DFT results

NaNO2 (space group Imm2)
functional: revTPSS
calculated band gap: 2.8 eV
experiment: optical gap 3.22 eV (77 K, optical absorption onset)

rock-salt BaO (space group Fm-3m), single point on the r2SCAN geometry
functional: r²SCAN0
calculated band gap: 4.3 eV
experiment: band gap 3.9 eV

witherite (BaCO3) (space group Pnma)
functional: r²SCAN+D3
calculated band gap: 5.0 eV

YbB6 (space group Pm-3m), using the HSE06-relaxed structure
functional: HSE06 with spin-orbit coupling
calculated band gap: 0.0 eV
experiment: band gap 0.32 eV (cubic hexaboride (CsCl-type arrangement), single crystal, 30 K, ARPES with K-dosing and non-parabolic dispersion fits)

scheelite-type BaWO4 (space group I41/a), on the r2SCAN structure
functional: HISS
calculated band gap: 7.1 eV

chlorargyrite (AgCl)
functional: HSEsol
calculated band gap: 2.2 eV
experiment: band gap 3.25 eV (indirect)

Fe2Ca3Si3O12 garnet
functional: rev-vdW-DF2
calculated band gap: 1.0 eV

tetragonal spinel Mn3O4, structure from r2SCAN with a Hubbard U correction
functional: G0W0@HSE06
calculated band gap: 3.4 eV

B1 PbTe, geometry optimized at the r²SCAN+rVV10 level
functional: hybrid DFT (HSE06)
calculated band gap: 1.2 eV
experiment: band gap 0.19 eV (rock salt, 4 K, earlier experiment)

triclinic WCuO4 (space group P-1), single point on the r2SCAN geometry
functional: r²SCANh
calculated band gap: 2.7 eV
experiment: band gap 2.25 eV

Rb2CO3 (space group P2_1/c)
functional: DFT-PBE
calculated band gap: 3.2 eV

coulsonite (V2FeO4)
functional: HSE06+D3
remark: D3 may have made this false
calculated band gap: 2.0 eV

α-GeSe (space group Pnma), geometry optimized at the r²SCAN+rVV10 level
functional: CAM-B3LYP
calculated band gap: 3.8 eV
experiment: band gap 1.2 eV (optical)

rock-salt SmS (space group Fm-3m), 4f electrons treated as valence
functional: B3LYP
calculated band gap: 0.6 eV
experiment: band gap 0.2 eV (semiconducting, 4f-5d separation)

NaInTe2O6 (space group Pbca), single point on the r2SCAN geometry
functional: DD-RSH-CAM with spin-orbit coupling
calculated band gap: 5.5 eV

Ta2Tl4S11 (space group P-1)
functional: vdW-DF-cx
calculated band gap: 1.3 eV